Simulation summary

I substituting for Te (site 4 of 5) in SnGe4Te5 (space group R3m) (6.67% I) was studied in rev-vdW-DF2, where its lattice constant a equals 4.257 Å, its lattice constant c equals 54.77 Å, its mean distance from the doped site to its 6 nearest neighbours equals 3.246 Å and its change in volume per atom equals -0.062 %.

The (11-20) surface of AlBN2 (space group P3m1) (12.8 Å film) was studied in DFT-PBE, where its electron affinity equals 2.61 eV.

Within MEAM (force field), a (001) slab of MnFe6 (space group C2/m) (7.2 Å thick film) is found to have a surface energy of 2.36 J/m².

PdIrCo6 (space group Pmm2) was studied in DFT-PBEsol, where its density equals 11.66 g/cm³, its mean distance to the nearest neighbour equals 2.454 Å, its mean distance from Ir to its 12 nearest neighbours equals 2.581 Å and its mean distance from Pd to its 12 nearest neighbours equals 2.590 Å.

Within DFT (LDA), a (11-20) slab of ZnGePAs (space group R3m) (3.9 Å thick film) is found to have an ionization potential of 5.56 eV.

GaAl5P6 (space group Pmm2) was studied in GW (G0W0 from PBE), where its computed band gap equals 2.27 eV.

A Pd_Ni center (next to 8 Al) in MnNi3Al2 (space group P4/mmm) (on 1 of 12 sublattice sites) was studied in DFT-PBEsol, where its substitution energy equals -0.33 eV.

The (100) surface of monoclinic InGaO3 (space group C2/m) (6.3 Å film) was studied in HSE06@PBE, where its ionization potential equals 8.02 eV.

A (110) slab of cubic CsO4Cl (11.4 Å thick film) was studied in DFT-PBE (remark: doubtful: the cells may differ in a second way, such as a distortion that only some of them made, so their differences needn't come from the stated change), where its mean distance to the nearest neighbour equals 1.760 Å and its distance between the film's outermost nuclei equals 10.72 Å.

Within DFT-PBEsol, Pb6Sn2Se3Te5 (space group Amm2) is found to have a volume of 30.9 Å³ per atom.

Within r2SCAN+SOC, an atomically thin sheet of NbWSe4 (space group Cm) (layer count 3) is found to have a computed band gap of 0.00 eV.

Within DFT-PBE, NbGe2 (space group P6_222) is found to have a formation energy of -0.36 eV per atom. Measurements on it find a formation enthalpy of -87.1 kJ/mol, or -0.301 eV/atom (hexagonal, 298 K, derived from disproportionation temperature and thermodynamic data).

Within DFT-PBEsol, a v_Se (q = 0) center (3-fold site) in lacunar spinel GaTa4Se8 (26 atoms/cell) is found to have a mean outward shift of the defect site's first shell of neighbours of -0.162 Å and a largest shift of a host atom of 0.166 Å.

Within DFT-PBE, a neutral Tl interstitial in TlVC2 (space group R3m) (28-atom cell) is found to have a largest shift of a host atom of 1.813 Å.

Within BLYP, a (10-10) slab of hexagonal NiSe (12.6 Å thick film) is found to have a surface energy of 0.34 J/m².

Within MS2, the (10-10) surface of wurtzite CdTe (space group P63mc) (11.9 Å film) is found to have a computed smallest direct gap of 1.476 eV. Experimentally, CdTe (wurtzite, P63mc) has a band gap of 1.53 eV (nanostructure, micro-photoluminescence).